Formula  Space group  Case  experiment  Theory  Remark  Result
orthorhombic perovskite potassium niobate  -  initial structure: Pm  volume = 12.94 Å³/atom (diffraction)  PBEsol  -  average volume per atom 12.8 A^3/atom
ordered AlAs<sub>0.5</sub>Sb<sub>0.5</sub>  No. 160  -  -  TPSS  doubtful  CBM effective mass 0.12 m_0
Sr4In2PN  Amm2  -  -  r2SCAN+D3(BJ)  -  formation enthalpy -0.73 eV/atom
Ba2BiTaO6  R-3  -2% uniaxial strain along [1-100]  -  MACE-MPA-0 (machine-learned potential)  doubtful: the cells may differ in a second way, such as a distortion that only some of them made, so their differences needn't come from the stated change  ΔE vs. the undeformed cell 0.451 meV atom⁻¹; applied uniaxial stress (σ > 0 for tension) -1.156 GPa
GaIn3Sb4  Amm2  +2.4% uniaxial strain along [010]  -  PBEsol  -  average volume per atom 33.5 A^3/atom
P<sub>8</sub>Pb<sub>3</sub>Si<sub>3</sub>  No. 174  with the lattice vectors of Ge<sub>3</sub>Si<sub>3</sub>P<sub>8</sub>  -  LDA  -  density of states N(E) averaged over approximately E<sub>F</sub> ± 0.4 eV 0.436 states/eV per atom
La3TiAl2O9  Cmmm  +1.6% biaxial strain in the (001) plane  -  PBEsol  -  average volume per atom 11.4 A^3/atom
ordered W<sub>0.5</sub>Mo<sub>0.5</sub>Te<sub>2</sub>  No. 187  -  -  r²SCAN  -  CBM effective mass 0.47 m_0
ordered Ba<sub>0.5</sub>Sr<sub>0.5</sub>HfO<sub>3</sub>  No. 123  ordered, space group P4/mmm, 67% unlike pairs  -  HSE06@PBE  -  theoretical E<sub>gap</sub> 5.45 eV
Al<sub>2</sub>Ni  No. 12  -1.5% (001) biaxial strain  -  EAM (force field)  -  ΔE vs. the undeformed cell 3.859 meV atom⁻¹; average in-plane stress (σ<sub>xx</sub> + σ<sub>yy</sub>)/2 (tensile > 0) -2.690 GPa
NiPZr  No. 189  -  -  PBE  -  average volume per atom 14.4 A^3/atom
Co<sub>7</sub>Ge<sub>7</sub>PtSi  No. 8  -  -  r2SCAN+rVV10  -  average volume per atom 13.0 A^3/atom
N<sub>4</sub>Nb<sub>2</sub>TaZr  No. 25  -3% biaxial (001) strain at constant perpendicular cell length  -  PBEsol  -  theoretical E<sub>gap</sub> 0.00 eV
Co<sub>2</sub>MnPd<sub>2</sub>  No. 160  -  -  PET-OMat-S (machine-learned potential)  -  average volume per atom 13.4 A^3/atom
ordered Cs<sub>0.5</sub>K<sub>0.5</sub>Os<sub>2</sub>O<sub>6</sub>  No. 119  -  -  SevenNet-0 (machine-learned potential)  doubtful  average volume per atom 15.0 A^3/atom
WMo  Cmme  -  -  r²SCAN  -  lowest optical phonon frequency at Γ (imaginary shown as negative) 103.9 cm-1
CaGa2Se4  I-4  -  -  PBE  -  CBM effective mass 0.24 m_0
niobium ditelluride  -  2D form  -  PBEsol  -  workfunction 5.05 eV
L21 AlFe<sub>2</sub>V  -  -2% (110) biaxial strain  -  WC  -  ΔE vs. the undeformed cell 15.91 meV atom⁻¹; average in-plane stress (σ<sub>xx</sub> + σ<sub>yy</sub>)/2 (tensile > 0) -10.86 GPa
zirconium germanate  No. 14  -  -  MACE-MPA-0 (machine-learned potential)  -  arithmetic mean of the Voigt and Reuss shear moduli 94.75 GPa; isotropic Young's modulus in the Voigt–Reuss–Hill (VRH) scheme 242.6 GPa; ν<sub>H</sub> 0.280; polycrystalline longitudinal sound velocity 7.503 km s⁻¹; transverse acoustic velocity v<sub>T</sub> in polycrystalline form 4.145 km s⁻¹; Θ<sub>D</sub> (elastic) 610.4 K
FeV  No. 221  -  -  LDA  doubtful  elastic constant C<sub>11</sub> 307.4 GPa
BaZnF4  Cmc21  +0.5% uniaxial strain along [100]  unstrained BaZnF4 (Cmc21): refractive index = 1.507 (at 1060 nm, middle principal value)  r²SCAN  -  lowest optical phonon frequency at Γ (imaginary shown as negative) 53.58 cm-1; average electronic part of the relative permittivity 2.409; zero-frequency electronic refractive index (directional average) 1.552
CuZn2InSe4  I-42m  at 0.5 GPa  -  MACE-MPA-0+D3(BJ) (machine-learned potential)  -  average volume per atom 23.4 A^3/atom
Ge<sub>2</sub>Hf<sub>5</sub>Si<sub>6</sub>W<sub>3</sub>  No. 25  -  -  PET-OMAD-S (machine-learned potential)  -  average volume per atom 16.5 A^3/atom